Pd₉ZnSb₂(111) in No. 123 by r2SCAN => surface formation energy 1.38 J/m^2
Cu₂CdSiSeS₃ in No. 8 by r²SCANh, of the electrons alone, at long wavelengths => double refraction 0.044, RI 2.548
Zr₃Rh in No. 121 by r2SCAN => theoretical density 7.57 g/cm^3, formation energy ΔEcp relative to the most competing phases 1 meV per atom, E_coh per atom 6.07 eV atom⁻¹, D(EF) 1.13 per eV per atom; vs experimental value: Zr3Rh (amorphous): density = 7.53 g/cm³ (melt-spun metallic glass, nominal composition)
Mg₂CdO₃ in No. 164, gap: HSE06, wavelength: 589, thickness: 500 by r²SCAN with independent particles and HSE06's gap, at 589 nm => n at 589 nm (for ħω < direct Eg) 1.917, optical birefringence at λ = 589 nm (provided ħω is below the direct bandgap) 0.065
MgSnN₂ in No. 33 by HSE06 => computed direct gap Eg^dir 2.27 eV, computed band gap including spin-orbit coupling 2.27 eV; vs experimental value: MgSnN2 (alloy, Fm-3m): band gap = 2.3 eV
Sc₄SiS₂ in No. 36 by r2SCAN => computed E_gap 0.00 eV
Gd3NSe3 in Pnma by HSE06 => computed direct gap Eg^dir 1.86 eV
Ba4Cu3Mn2O4S4 in Ibam, double counting: following, bands: r2scan, kelvin: 600 by r²SCAN+DMFT at 600 K => relative change in resistivity for a tenfold reduction in the assumed scattering rate 7 %, paramagnetic-state power factor at 600 K from dynamical mean-field theory 0.0 μW/(cm K²), paramagnetic DMFT electronic thermal conductivity at 600 K 0.6 W m⁻¹ K⁻¹
ordered W₀.₅Mo₀.₅ in No. 227 by r2SCAN => heat of formation 0.00 eV atom⁻¹
Sc₃Sb₂Se in No. 164, spin-orbit: if heavy by Eliashberg theory (on r²SCAN's linear response, with PBEsol's spin-orbit correction) => r2SCAN-based isotropic Migdal–Eliashberg critical temperature corrected for spin-orbit interaction where applicable 0.0 K, anisotropic Eliashberg Tc (r2SCAN, with any spin-orbit correction) 0.0 K, EPC constant λ (r2SCAN, SOC-corrected where applicable) 0.26, ω_log (r2SCAN, with any SOC correction) 18.0 meV, Sommerfeld coefficient γ (r2SCAN, SOC-corrected where applicable) 5.97 mJ/(mol K²), twice the first moment of the Eliashberg function α²F(ω) 104 meV²
Ca₃NiSn₃(201̄) in No. 12, no spin by LDA => E_vac − EF 2.95 eV
chalcopyrite AgAlS₂, window: 150 450 by HSE06 => Raman shift of the strongest line from 150 to 450 cm⁻¹ calculated with HSE06 290 cm⁻¹, Raman scattering efficiency of the strongest peak in the 150–450 cm⁻¹ range (HSE06) 348.1 10⁻⁹ per cm and steradian, HSE06 differential Raman cross section per unit volume summed over all non-LO lines between 150 and 450 cm⁻¹ 492.8 10⁻⁹ per cm and steradian, integrated intensity of the strongest Raman peak between 150 and 450 cm⁻¹ relative to the whole spectrum (HSE06) 49 %, highest Γ-point phonon frequency without LO–TO splitting (HSE06) 439 cm⁻¹
Y₂GeO₅ in No. 15 by G0W0@r²SCAN => computed Eg^dir (G0W0, no excitonic effects) 6.65 eV
Sc3Fe2Si3 in Cmcm by PBEsol => theoretical density 4.49 g/cm^3, formation energy ΔEcp relative to the most competing phases -10 meV per atom, D(EF) 0.47 per eV per atom
Ag2BeGeSe4 in I-4 by AMSET without the carriers' screening of phonons (r²SCAN's bands fitted to HSE06's, with spin-orbit coupling) => p-type carrier mobility at 300 K computed with AMSET 58 cm²/Vs, maximum p-type power factor at 300 K from AMSET 5.1 μW/(cm K²), p-type Seebeck coefficient S (10¹⁹ cm⁻³, 300 K, AMSET) 251 μV/K, maximum p-type thermoelectric figure of merit at 300 K (assumed κL) 0.13, AMSET-calculated p-type mobility at 300 K along the axis with the second-highest mobility 44 cm²/Vs, polar optical phonon scattering rate of holes in the pure crystal at 300 K 47.3 per ps
Ca₃MoO₆ in No. 14 by DD-r²SCANH with spin-orbit coupling => computed E_gap 4.61 eV
Ca₅VN₅ in No. 57 by r2SCAN => net magnetization 0.00 Bohr magnetons per atom
Hf(CN₂)₂ in No. 60 by HSE06 => lattice thermal conductivity along the most conductive direction at 300 K from the Boltzmann transport equation with HSE06 2.88 W m⁻¹ K⁻¹
LiGe₂N₃ in No. 36 by optB86b-vdW => heat of formation -0.45 eV atom⁻¹
Dy2Fe14Al3 in R3m, double counting: fixed, bands: r2scan, kelvin: 600 by r²SCAN+DMFT at 600 K with a fixed double counting => relative change in resistivity for a tenfold reduction in the assumed scattering rate 1 %, paramagnetic DMFT electronic thermal conductivity at 600 K 10.0 W m⁻¹ K⁻¹
Ba₂PbBi₂ in No. 71 by r2SCAN => computed E_gap 0.00 eV
Y₃InS₆ in No. 58 by HSE06 => net magnetization 0.00 Bohr magnetons per atom
beta-HfMo₂O₈ by DD-RSH-CAM with spin-orbit coupling => computed Eg^dir − Eg (DD-RSH-CAM) 0.06 eV
Nb₅N₆(101̄2) in No. 193 by r2SCAN => surface formation energy 1.98 J/m^2